Computed values

Q: What does PBE+D3(BJ) give for AlIn3Ga4Sb8 in Cm, #8?
A: The volume is 31.5 Å³ per atom.

Q: What does DFT (PBEsol) give for NaH in Fm-3m, #225?
A: The volume is 13.7 Å³ per atom.
As measured, it has a volume of 14.53 Å³/atom (diffraction).

Q: What does MACE-MPA-0 (machine-learned potential) give for GaInO3 in Cm?
A: The volume is 12.7 Å³ per atom.
Measurements on GaInO3 (P63/mmc) find a volume of 11.42 Å³/atom (diffraction).

Q: What does SevenNet-0 (machine-learned potential) give for CeMg2Si2-type BaPd2As2?
A: The volume is 22.5 Å³ per atom.

Q: What does SevenNet-0+D3(BJ) (machine-learned potential) give for 3R-WS2?
A: The volume is 17.4 Å³ per atom.
When WS2 (R3m) is measured, the volume is 17.74 Å³/atom (diffraction).

Q: What does DFT (r2SCAN) give for ThHf3Pd12 in P-3m1, #164?
A: The volume is 16.5 Å³ per atom.

Q: What does DFT (r2SCAN) give for ThRhGa in P-62m, #189?
A: The volume is 20.3 Å³ per atom.

Task: estimate the DFT (PBE) result for MgScZr6Si8 in C2.
Answer: volume 17.8 Å³ per atom

Task: estimate the DFT (r2SCAN) result for Ag2Ti2SiGe in Pmn21, #31.
Answer: volume 16.2 Å³ per atom

Task: estimate the DFT-LDA result for Ge2Bi2S5 in Cm, #8.
Answer: volume 23.4 Å³ per atom

Task: estimate the Stillinger-Weber (force field) result for CdHg2ZnS4 in Amm2.
Answer: volume 23.7 Å³ per atom

Q: What does DFT (r2SCAN) give for PtCo2Si6 in Immm?
A: The volume is 13.5 Å³ per atom.

Q: What does rigid-ion Morse (force field) give for BaCaTi2O6 in P4/mmm, #123?
A: The volume is 12.1 Å³ per atom.

Q: What does DFT-LDA give for GeSiN2O in Cc, #9?
A: The volume is 12.7 Å³ per atom.

Task: estimate the DFT (PBE) result for ScBiO2Se in Cmcm, #63.
Answer: volume 17.4 Å³ per atom

Q: What does DFT (r2SCAN) give for HfTi3NbN5 in Imm2, #44?
A: The volume is 10.2 Å³ per atom.

Q: What does DFT (PBE) give for VCoSi in F-43m, #216?
A: The volume is 13.3 Å³ per atom.
When VCoSi (Pnma) is measured, the volume is 12.23 Å³/atom (293 K, diffraction).

Q: What does DFT (PBEsol) give for Pd2Au3Ag in C2/m, #12?
A: The volume is 16.0 Å³ per atom.

Q: What does MACE-MPA-0 (machine-learned potential) give for Co2AgPd in P2/m, #10?
A: The volume is 14.0 Å³ per atom.

Task: estimate the DFT (PBE) result for CoFe2O4 in Fd-3m, #227.
Answer: volume 9.6 Å³ per atom

Task: estimate the DFT (PBE) result for AuGa2 in I4/mcm, #140.
Answer: volume 18.7 Å³ per atom
When AuGa2 (Fm-3m) is measured, the volume is 18.57 Å³/atom (diffraction).

Task: estimate the GFN1-xTB (tight binding) result for ordered PbTe0.75Se0.25 in Pm-3m, #221.
Answer: volume 29.2 Å³ per atom

Task: estimate the PW91 result for Ga6As5N in P31m, #157.
Answer: volume 21.4 Å³ per atom

Q: What does PBE+D3(BJ) give for ordered W0.75Mo0.25O2 in Imm2, #44?
A: The volume is 11.5 Å³ per atom.

Q: What does PET-MAD-S 1.6 (machine-learned potential) give for ZrMoN2 in P-6m2?
A: The volume is 11.1 Å³ per atom.

Task: estimate the PET-MAD-S 1.6 (machine-learned potential) result for NbV5Sn2 in P-4m2, #115.
Answer: volume 15.6 Å³ per atom

Task: estimate the rigid-ion Morse (force field) result for cubic BaZrO3 in Pm-3m.
Answer: volume 14.8 Å³ per atom
In the lab, it shows a volume of 14.73 Å³/atom (diffraction).

Task: estimate the DFT (PBEsol) result for ordered Ta0.5Nb0.5Al3 in C2/m, #12.
Answer: volume 15.6 Å³ per atom

Q: What does rev-vdW-DF2 give for FeGaCl6 in R3, #146 (remark: doubtful: the run may have ended in a false, metastable or unconverged electronic or spin state)?
A: The volume is 21.5 Å³ per atom.

Q: What does DFT-LDA give for Mg4SnPbO8 in F-43m, #216?
A: The volume is 11.2 Å³ per atom.

Task: estimate the MACE-MPA-0 (machine-learned potential) result for ScAl2BiO6 in R3, #146.
Answer: volume 10.8 Å³ per atom

Task: estimate the DFT-LDA result for TaWMoAs3 in Pm, #6.
Answer: volume 16.1 Å³ per atom